Simulation summary

PdSe2 (space group No. 205), -1.5% biaxial strain in the (010) plane | r²SCAN+rVV10 | electronic density of states near the Fermi level (within about 0.4 eV) 0.537 states/eV per atom | E_strain -0.290 meV/atom | ⟨σ∥⟩ (tension positive) 0.814 GPa
Cu12As4S13 tennantite, +1% biaxial strain in the (001) plane | GGA-PBE | electronic density of states near the Fermi level (within about 0.4 eV) 0.338 states/eV per atom
B2AlSb3 (space group P3m1) | PBEsol+D3(BJ) | electronic density of states near the Fermi level (within about 0.4 eV) 0.088 states/eV per atom
IrRu (space group No. 123), on the lattice of IrMn | GGA-PBEsol | electronic density of states near the Fermi level (within about 0.4 eV) 0.825 states/eV per atom
Ga5SbP6 (space group No. 156) | r²SCAN+D3(BJ) | electronic density of states near the Fermi level (within about 0.4 eV) 0.245 states/eV per atom
TaNb2C3 (space group No. 12), C2/m order | PW91 | electronic density of states near the Fermi level (within about 0.4 eV) 0.357 states/eV per atom
Ca2Ni6P5 (space group I4/mmm), at 4 GPa | revPBE | electronic density of states near the Fermi level (within about 0.4 eV) 0.538 states/eV per atom
HfTi7Si8 (space group Fmmm), +2% biaxial strain in the (100) plane | GGA-PBEsol | electronic density of states near the Fermi level (within about 0.4 eV) 0.601 states/eV per atom | E_strain 6.877 meV/atom | ⟨σ∥⟩ (tension positive) 3.925 GPa
Y2Ru2O7 pyrochlore | LDA | electronic density of states near the Fermi level (within about 0.4 eV) 0.653 states/eV per atom | spin polarisation in the vicinity of the Fermi level -9.75 % | highest spin magnetic moment among all atomic sites 0.158 μ_B; vs expt.: ordered moment 1.36 μB (for Ru, roughly, by neutron scattering)
TaMn4Al8 (space group No. 139) | r²SCAN | electronic density of states near the Fermi level (within about 0.4 eV) 0.617 states/eV per atom
MgCr4Se8 (space group R3m), on the lattice of MgCr4S8 | r²SCAN | electronic density of states near the Fermi level (within about 0.4 eV) 0.270 states/eV per atom | spin polarisation in the vicinity of the Fermi level 61.90 % | highest spin magnetic moment among all atomic sites 2.941 μ_B
V2Al5 (space group P4/mbm) | LDA | electronic density of states near the Fermi level (within about 0.4 eV) 0.605 states/eV per atom
FePtNi6 (space group No. 63) | WC | electronic density of states near the Fermi level (within about 0.4 eV) 1.179 states/eV per atom | spin polarisation in the vicinity of the Fermi level -50.48 % | highest spin magnetic moment among all atomic sites 2.862 μ_B
Zr3Ta3Mo2Si4 (space group Amm2), +2.4% shear strain between [100] and [001] | GGA-PBE | electronic density of states near the Fermi level (within about 0.4 eV) 0.650 states/eV per atom
Lu2Ni3Si5 (space group No. 72) | r²SCAN | electronic density of states near the Fermi level (within about 0.4 eV) 0.257 states/eV per atom
VMnAlC (space group No. 156), P3m1 order with 17% unlike pairs | GGA-PBEsol | electronic density of states near the Fermi level (within about 0.4 eV) 0.660 states/eV per atom | spin polarisation in the vicinity of the Fermi level 1.12 % | highest spin magnetic moment among all atomic sites 2.172 μ_B